First-principles data

[DFT-r2SCAN] Ni3Zn2Si in P4/mmm, #123: computed VBM–CBM gap = 0.0 eV
[DFT-HSE06] Cd3Se2S in Cc, #9: computed VBM–CBM gap = 1.7 eV
[DFT-HSE06] Cs3K9B24O40Br4 in Cm, #8: computed VBM–CBM gap = 6.4 eV
[r²SCANh] Y11Al23Ge2N36 in P1, #1: computed VBM–CBM gap = 1.6 eV
[DFT-HSE06] Sr4ZrGe3O12 in Im-3m, #229: computed VBM–CBM gap = 4.4 eV
[DFT-HSE06] Sc2Si2Te3Se2S in P1: computed VBM–CBM gap = 1.7 eV
[r²SCANh] LiNb8O16 in P-1, #2: computed VBM–CBM gap = 0.2 eV
[DFT-r2SCAN] ThPaO4 in Fd-3m, #227: computed VBM–CBM gap = 0.5 eV
[DFT-r2SCAN] PdBi3 in P2/c, #13: computed VBM–CBM gap = 0.0 eV
[DFT-r2SCAN] Au2Ir3Te9 in Cmcm, #63: computed VBM–CBM gap = 0.0 eV
[DFT-HSE06] NaCa2YO4 in I-42m, #121: computed VBM–CBM gap = 5.5 eV
[TASK] HfTa2Co2CuInSnGe in P3m1: computed VBM–CBM gap = 0.8 eV
[DFT-HSE06] Na2GeTeO6 in R3: computed VBM–CBM gap = 4.9 eV
[r²SCAN+U] FeTi5Sn2O16 in C2/m, #12: computed VBM–CBM gap = 0.6 eV
[an optimally tuned hybrid with spin-orbit coupling] wurtzite magnesium telluride: computed VBM–CBM gap = 4.2 eV; vs measured: band gap 3.49 eV (β, wurtzite, direct)
[DFT-r2SCAN] L12 MnNi3: computed VBM–CBM gap = 0.0 eV; vs measured: band gap 0 eV (ordered fcc, metallic, no gap)
[DFT-HSE06] In2TeSe in R3m, #160: computed VBM–CBM gap = 1.2 eV
[DD-RSH-CAM] MgCN2 (magnesium carbodiimide) in I-42d, #122: computed VBM–CBM gap = 6.0 eV
[rev-vdW-DF2] BeS in Pnma: computed VBM–CBM gap = 3.7 eV; vs measured: BeS (F-43m): band gap 5.5 eV
[DFT-HSE06] ScWN3 in C2/c, #15: computed VBM–CBM gap = 2.9 eV
[DFT-HSE06] MgMo6O12 in R-3: computed VBM–CBM gap = 1.6 eV
[DFT-HSE06] MgCdZn2Be4Te8 in P-4, #81: computed VBM–CBM gap = 2.9 eV
[DFT-HSE06] Ag2HgSiSe2S2 in C2: computed VBM–CBM gap = 1.3 eV
[DFT-HSE06] chalcopyrite CuGaS2 in I-42d: computed VBM–CBM gap = 2.1 eV; vs measured: band gap 2.5 eV (10 K, free-exciton photoluminescence)